r²SCAN predicts that B1 lanthanum mononitride has a weighted surface energy γ̄ (Wulff shape) of 0.60 J/m², a surface area fraction of the dominant form on the equilibrium crystal shape of 100 %, a flatness of the Wulff construction of 1, an elongation of the equilibrium crystal habit of 1, a sphericity of the equilibrium crystal shape of 0.81 and an E_f of a 5 nm nanoparticle of -1.414 eV per atom. r²SCAN+rVV10 gives the (010) surface of AcIr (space group Cmcm) an electron work function of 2.49 eV. GGA-PBE gives the (001) surface of Ir2BeB2 (space group I4/mmm) a surface energy per unit area of 2.71 J/m². r²SCAN predicts that Zr2ON2 (space group C2/m, #12) has a computed electronic band gap of 2.16 eV. Our DFT code (PBEsol) predicts that Si: the Si(001) surface with 1 Ge and 2 Si added, structure 079a50 has an E − E_initial of -0.92 eV. Our DFT code (LDA, rigid bands) gives CN|Ge1Si1Ge1|Cl at −3% strain with 8.3×10¹² electrons per cm² a Stark-effect gap shift ΔE_g of -46 meV and a SiO₂-equivalent thickness of the total gate capacitance of 1.80 nm. r²SCAN gives Li4MgTe3 (space group Ibca, #73) a volumetric mass density of 3.46 g/cm3, a decomposition energy ΔE_d (compound minus competing phases) of 22 meV per atom and an atomisation energy per atom of 2.99 eV per atom. HSE06+D3 predicts that MgAl2Se4 (space group R-3m, #166) has a heat of formation of -1.10 eV per atom. r²SCAN predicts that MgPd3 (space group P63/mmc, #194) has a heat of formation of -0.45 eV per atom. GGA-PBEsol gives LaRuGe (space group P4/nmm, #129) a magnetization M of 0.00 μB per atom. Our DFT code (PBE) gives TiC/HfO2 (1.8 nm)/SiO2 (0.7 nm) gate stack with 3 N in the oxygen plane and 2 Al plus 2 Si in the contact plane a threshold voltage (Vt) of 0.746 V, a log₁₀ of the gate current density J_g of -7.12 A/cm², an EWF of 4.95 eV and a work of separation W_sep of 6.18 J/m². r²SCAN predicts that NiAl (nickel monoaluminide) (space group P213, #198) has a magnetization M of 0.00 μB per atom. r²SCAN gives tetragonal erbium orthophosphate a heat of formation of -3.34 eV per atom. Experimentally, it has a formation enthalpy of -1985 kJ/mol (powder, 298 K, oxide-melt drop solution calorimetry). VASP (PBEsol with hybrid band edges) predicts that a crystal of GeO2 with gallium doping of 10^18 per cm³, thermally annealed at 1000 °C following 1000 °C growth at anion share 1 under hydrogen at 10^0 bar (remark: hydrogen from H2 or its compound with the anion, whichever gives it the lower chemical potential) has an acceptor level above the valence band maximum of 0.178 eV. a learned potential, on slabs that it relaxed and DFT didn't gives Si2(CN2)N2 (space group Aea2, #41) an area-weighted surface energy of the Wulff shape (MLIP-relaxed slabs, no DFT relaxation) of 1.92 J/m², a Wulff area fraction of the main facet family from slabs relaxed with a machine-learning potential but not with DFT of 23 %, a flatness of the equilibrium crystal shape from slabs relaxed with a machine-learning potential rather than DFT of 1.13, an equilibrium morphology elongation (slabs optimised with an ML potential, not with DFT) of 1.5 and a sphericity of the equilibrium crystal shape from slabs relaxed with a machine-learning potential rather than DFT of 0.93. r²SCAN+rVV10 gives NbRhSn(311) surface (space group F-43m, #216) (remark: may be polar) a surface energy per unit area of 2.36 J/m². HSE06 defect energies with mass action predicts that MoTe2 with 10^19.7 niobium dopant atoms per cubic centimetre, synthesized at 800 °C with the anion share set to 1 has a log10 p (cm^-3) of 19.12 and a solute supersaturation Δμ of -0.291 eV. r²SCAN+rVV10 gives PbHfS3 (space group Pnma, #62) a magnetization M of 0.00 μB per atom. r²SCAN gives Y2GaH2 (space group P-3m1, #164) a heat of formation of -0.65 eV per atom. r²SCAN gives CaPdCd (space group Pnma, #62) a computed electronic band gap of 0.00 eV. r²SCAN+rVV10 predicts that BeIn2S4(001) surface (space group P21/m, #11) has a surface energy per unit area of 0.16 J/m². r²SCAN gives PbZrW2S6 (space group P63/m) a computed electronic band gap of 0.39 eV. r²SCAN+rVV10 gives AgPb4O4Cl (space group P4/n, #85) a hole polaron level above the VBM of 1.54 eV and an E_ST (hole) of 0.68 eV. r²SCAN predicts that MgPtAu (space group Pnma) has a heat of formation of -0.59 eV per atom.